First-principles data

Task: estimate the PET-OMat-S (machine-learned potential) result for Co<sub>3</sub>Ir<sub>3</sub>Ta<sub>2</sub> (space group Pm).
Answer: lowest zone-center optical phonon frequency (negative if imaginary) 84.30 cm⁻¹

Task: estimate the DFT-PBEsol result for cubic ScK<sub>3</sub>F<sub>6</sub> (space group Fm-3m).
Answer: threshold energy for strong absorption (10 per micrometer) 7.454 eV, reflectance R at λ = 589 nm 3.616 %, index of refraction at 589 nm 1.470, extinction coefficient κ (λ = 589 nm) 0.000, index of refraction at 193 nm 1.703 and extinction coefficient κ (λ = 193 nm) 0.012

Task: estimate the DFT-r2SCAN result for ordered Hf<sub>0.75</sub>Zr<sub>0.25</sub>O<sub>2</sub> (space group I-42m).
Answer: volume 11.1 Å³/atom

Q: What does r2SCAN+D3(BJ) give for CH<sub>3</sub>F<sub>2</sub>NOS (space group P-1) (under an applied pressure of 2 GPa) (remark: doubtful: two programs disagree under rVV10)?
A: The harmonic mean of the directional hole effective masses is 5.302 m_e.

Q: What does r2SCAN+rVV10 give for Ge<sub>2</sub>Bi<sub>2</sub>S<sub>5</sub> (space group P-3m1) (+1.2% (0001) biaxial strain)?
A: The a is 3.971 angstrom, the lattice parameter c is 15.47 angstrom, the mass density is 5.687 g/cm^3, the average nearest-neighbor distance is 2.725 angstrom, the minimum first-shell distance around Ge is 2.729 angstrom and the longest Ge–X distance (X = first-shell neighbor) is 2.741 angstrom.

Q: What does DFT-HSE06 give for SnFe<sub>2</sub>Cu<sub>6</sub>S<sub>8</sub> (space group P-4m2) (-1.5% (001) biaxial strain) (remark: not the ground state)?
A: The highest spin magnetic moment among all atomic sites is 3.563 μ_B.

Q: What does vdW-DF3-opt1 give for PtCu (space group Pm-3m)?
A: The D(E) averaged from about 0.2 eV below to about 0.2 eV above E<sub>F</sub> is 1.273 states/eV per atom and the mean magnitude of the group velocity on the Fermi surface is 2.896 10⁵ m/s.

Task: estimate the DFT-r2SCAN result for Ru2CuAl6 (space group C2/m) (-1.2% uniaxial strain along [100]).
Answer: D(E) averaged from about 0.2 eV below to about 0.2 eV above E<sub>F</sub> 0.186 states/eV per atom, E<sub>strain</sub> 1.459 meV/atom and σ (uniaxial, tension positive) -2.747 GPa

Q: What does mBEEF give for PbCo<sub>2</sub>Mg (space group P4/mmm) (fixed MgCo<sub>2</sub>Sn cell)?
A: The calculated E<sub>g</sub> is 0.00 eV.

Task: estimate the DFT-r2SCAN result for Ni<sub>3</sub>Hf<sub>3</sub>Ge<sub>2</sub>Si (space group P-62m).
Answer: D(E) averaged from about 0.2 eV below to about 0.2 eV above E<sub>F</sub> 0.458 states/eV per atom

Task: estimate the DFT (LDA) result for Ni<sub>7</sub>Mn (space group Fm-3m) (under an applied pressure of 8 GPa).
Answer: D(E) averaged from about 0.2 eV below to about 0.2 eV above E<sub>F</sub> 1.496 states/eV per atom, near-E<sub>F</sub> spin polarization -35.79 % and highest spin magnetic moment among all atomic sites 2.720 μ_B

Q: What does DFT-r2SCAN give for rocksalt NbC?
A: The bulk modulus B is 311 GPa.
In the lab, it shows a bulk modulus of 300 GPa (ultrasonic).

Task: estimate the DFT-r2SCAN result for hP12-WB<sub>2</sub> (space group P6<sub>3</sub>/mmc).
Answer: bulk modulus B 337 GPa
Experiment gives it a bulk modulus of 349 GPa (powder, ultrasonic).

Task: estimate the MS0 result for ZrTaNbReS8 (space group Cm).
Answer: D(E) averaged from about 0.4 eV below to about 0.4 eV above E<sub>F</sub> 0.324 states/eV per atom

Task: estimate the DFT (LDA) result for CuW<sub>2</sub>Ta<sub>2</sub> (space group I4/mmm).
Answer: calculated E<sub>g</sub> 0.00 eV

Q: What does rSCAN give for Ta3NbMo2 (space group I4/mmm) (I4/mmm order with 67% unlike pairs) (remark: doubtful: it includes the strain energy of another functional's geometry)?
A: The total energy with respect to the P4/mmm-ordered phase is 11.75 meV/atom.

Q: What does mBJ give for SnLi<sub>8</sub>GeO<sub>8</sub> (space group Amm2)?
A: The harmonic mean of the directional hole effective masses is 1.918 m_e.

Task: estimate the OFR2 result for Li<sub>3</sub>Pd<sub>7</sub> (space group C2/m) (remark: doubtful: it includes the strain energy of another functional's geometry).
Answer: ΔE<sub>f</sub> -0.25 eV/atom

Q: What does DFT-r2SCAN give for H3Se2 (space group P1) (at 3 GPa)?
A: The CBM effective mass is 0.35 m_e.

Q: What does DFT-HSE06 give for CaS<sub>2</sub>O<sub>5</sub> (space group C2/c)?
A: The calculated E<sub>g</sub> is 5.35 eV.

Q: What does DFT-PBEsol give for MoTi<sub>2</sub>CrN<sub>4</sub> (space group R3m)?
A: The magnetic moment per atom is 0.28 μB per atom.

Task: estimate the PBEsol+DMFT result for CdCr2GeO6 (space group R3).
Answer: largest local d moment surviving at long times in the paramagnet 2.928 μ_B and largest instantaneous d-shell magnetic moment 3.059 μ_B

Q: What does DFT-PBEsol give for AlSiO<sub>3</sub> (space group P-31m) (+1.5% biaxial (0001) strain at constant perpendicular cell length)?
A: The CBM effective mass is 0.45 m_e.

Q: What does DFT-HSE06 give for HgLi<sub>3</sub>Ir<sub>8</sub>Ge<sub>4</sub> (space group I4/mmm) (remark: doubtful)?
A: The D(E) averaged from about 0.4 eV below to about 0.4 eV above E<sub>F</sub> is 0.178 states/eV per atom.

Task: estimate the DFT-PBEsol result for cubic perovskite CrCaO<sub>3</sub> (remark: not the ground state).
Answer: volume 10.3 Å³/atom

Task: estimate the optPBE-vdW result for AgCuNi<sub>12</sub>Zn<sub>2</sub> (space group Cmmm) (-2.25% (001) biaxial strain).
Answer: magnetic moment per atom 0.28 μB per atom

Q: What does DFT-r2SCAN give for TiNb9 (space group P4/mmm)?
A: The a is 3.299 angstrom, the lattice parameter c is 16.42 angstrom, the mass density is 8.215 g/cm^3 and the average nearest-neighbor distance is 2.843 angstrom.

Task: estimate the vdW-DF-cx result for Zn<sub>2</sub>Ag<sub>2</sub>Sr<sub>3</sub>P<sub>4</sub> (space group P-3m1).
Answer: calculated E<sub>g</sub> 0.00 eV

Q: What does DFT-PBEsol give for Sn<sub>2</sub>Ag<sub>5</sub>Cu<sub>5</sub> (space group Pmmm)?
A: The D(E) averaged from about 0.4 eV below to about 0.4 eV above E<sub>F</sub> is 0.278 states/eV per atom.

Q: What does EAM (force field) give for Ni<sub>3</sub>Pt<sub>2</sub>Co<sub>3</sub>Fe<sub>8</sub> (space group Amm2) (remark: without LO-TO splitting)?
A: The highest-frequency Γ mode without LO–TO splitting is 294 cm⁻¹.

Q: What does SevenNet-0 (machine-learned potential) give for AlRh<sub>2</sub>YGe (space group P4/nmm)?
A: The lowest zone-center optical phonon frequency (negative if imaginary) is 41.49 cm⁻¹.

Task: estimate the DFT-r2SCAN result for YGe2 (space group I41/amd) (-1% biaxial strain in the (001) plane).
Answer: calculated E<sub>g</sub> 0.00 eV
Measurements on unstrained YGe2 (Cc (tetragonal), I41/amd) find a band gap of 0 eV (a metal, no gap).